[DFT-PBEsol] niobium (110) surface, 11.7 Å thin film: electron work function = 4.6 eV [measured: work function = 4.96 eV (single crystal, (110) face, Kelvin probe force spectroscopy)]
[rev-vdW-DF2] Ni2 S1 Se1 (P4mm), atomically thin sheet, thickness of 2 layers (remark: doubtful): electron work function = 4.8 eV
[DFT-PBEsol] Fe1 Mn1 Ni1 (11-20) surface (P3m1), 3.7 Å thin film (remark: doubtful): electron work function = 4.5 eV
[DFT-PBE] C2 Hf1 Ti1 (11-20) surface (R-3m), 8.0 Å thin film: electron work function = 3.8 eV
[optB88-vdW] C2 In1 V1 (10-10) surface (P63mc), 11.8 Å thin film: electron work function = 4.9 eV
[DFT-PBE] cobalt aluminide, slab model of the (100) surface, ca. 8 Å thick, in the ordered crystal's own setting: electron work function = 4.3 eV
[vdW-DF-cx] C40 tantalum digermanide (0001) surface, 13.6 Å thin film: electron work function = 4.5 eV
[DFT-PBEsol] B2 TiRu (Pm-3m), (110) surface, 8.6 Å film: electron work function = 4.7 eV
[DFT (LDA)] 4H-copper (10-10) surface, 8.9 Å thin film: electron work function = 5.0 eV [measured: Cu (Fm-3m): work function = 4.59 eV]
[DFT-r2SCAN] Cu1 Ti1, slab model of the (001) surface, thickness ~12 Å, Ni replacing the outermost Ti atoms: electron work function = 4.5 eV
[DFT-PBEsol] Al8 Co3 (100) surface (C2/m), 12.1 Å thin film: electron work function = 4.1 eV
[DFT-PBEsol] Mg4AlSb (R-3m), (11-20) surface, 9.4 Å film: electron work function = 3.7 eV